[DFT (r2SCAN)] Sc4NiSb4 [Immm, orthorhombic]: atomic volume = 23.4 Å³ per atom
[DFT (r2SCAN)] WNiIr [P21/m, monoclinic]: atomic volume = 13.5 Å³ per atom
[rev-vdW-DF2] YHF2 [P63/mmc, hexagonal]: atomic volume = 12.8 Å³ per atom
[r2SCAN+rVV10] BaCaS2 [R-3m, rhombohedral]: atomic volume = 27.5 Å³ per atom
[DFT (r2SCAN)] CsNaV2O6 [I4/m]: atomic volume = 18.8 Å³ per atom
[DFT (PBE)] RbAuTe [P63/mmc, hexagonal]: atomic volume = 35.2 Å³ per atom [measured: volume = 32.81 Å³/atom (diffraction)]
[r2SCAN+rVV10] K2LiVS4 [Fddd]: atomic volume = 25.0 Å³ per atom
[HSEsol] Tl3TaS4 [P-43m, cubic]: atomic volume = 54.7 Å³ per atom [measured: Tl3TaS4 (I-43m): volume = 28.20 Å³/atom (diffraction)]
[DFT (r2SCAN)] GdW3C4 [R3m, rhombohedral]: atomic volume = 11.5 Å³ per atom
[DFT (PBE)] Hf2Ir5AlB2 [P4/mbm, tetragonal]: atomic volume = 13.8 Å³ per atom
[r2SCAN+U] Cs3CoFeO5 [Pm, monoclinic]: atomic volume = 21.8 Å³ per atom
[DFT (PBE)] Re3N7 [P-421m], no spin: atomic volume = 17.4 Å³ per atom
[r2SCANh] wulfenite (PbMoO4) [I41/a, tetragonal]: atomic volume = 14.9 Å³ per atom [measured: volume = 14.90 Å³/atom (diffraction)]
[DFT (PBE)] Rb2AgMoF6 [Fm-3m, cubic]: atomic volume = 18.4 Å³ per atom
[DFT (r2SCAN)] CsBaCoFeO4 [C2/m, monoclinic]: atomic volume = 17.2 Å³ per atom
[r2SCAN+rVV10] RaAg2SnSe4 [I222, orthorhombic]: atomic volume = 28.8 Å³ per atom
[r2SCAN+D4] As2O3 [R3m, rhombohedral]: atomic volume = 18.0 Å³ per atom [measured: As2O3 (P21/c): volume = 15.74 Å³/atom (diffraction)]
[DFT (r2SCAN)] ScBeGa [P63/mmc, hexagonal]: atomic volume = 15.5 Å³ per atom
[r2SCAN+U] elpasolite K2NaFeF6: atomic volume = 14.2 Å³ per atom
[r2SCAN+rVV10] Li2MgSiSe4 [Pc, monoclinic]: atomic volume = 23.5 Å³ per atom
[DFT (r2SCAN)] Fe2VO4 [Imma, orthorhombic]: atomic volume = 10.5 Å³ per atom
[DFT (r2SCAN)] ThSbO [C2/m, monoclinic]: atomic volume = 21.9 Å³ per atom
[DFT (r2SCAN)] BaBiO(BO3) [C2/m]: atomic volume = 15.6 Å³ per atom
[DFT (r2SCAN)] trigonal Cs3Bi2Cl9 [P-3m1]: atomic volume = 34.7 Å³ per atom
[r2SCAN+rVV10] RbPaSe3 [I4/mcm, tetragonal]: atomic volume = 32.1 Å³ per atom
[r2SCAN+rVV10] Cs3AuF6 [I4/m, tetragonal]: atomic volume = 21.8 Å³ per atom
[DFT (PBE)] Ti2Ni2InSb [P-4m2, tetragonal]: atomic volume = 17.6 Å³ per atom
[r2SCAN+rVV10] LaInS2 [R-3m, rhombohedral]: atomic volume = 28.5 Å³ per atom
[DFT (r2SCAN)] KRuF6 [R-3, rhombohedral]: atomic volume = 14.5 Å³ per atom
[DFT (r2SCAN)] CsRb2(BF4)F2 [P-4m2]: atomic volume = 21.8 Å³ per atom
[r2SCAN+U] Sr2CoPoO6 [P21/c, monoclinic]: atomic volume = 13.4 Å³ per atom
[DFT (r2SCAN)] Lu2MgS4 [Fd-3m]: atomic volume = 23.4 Å³ per atom [measured: volume = 23.44 Å³/atom (diffraction)]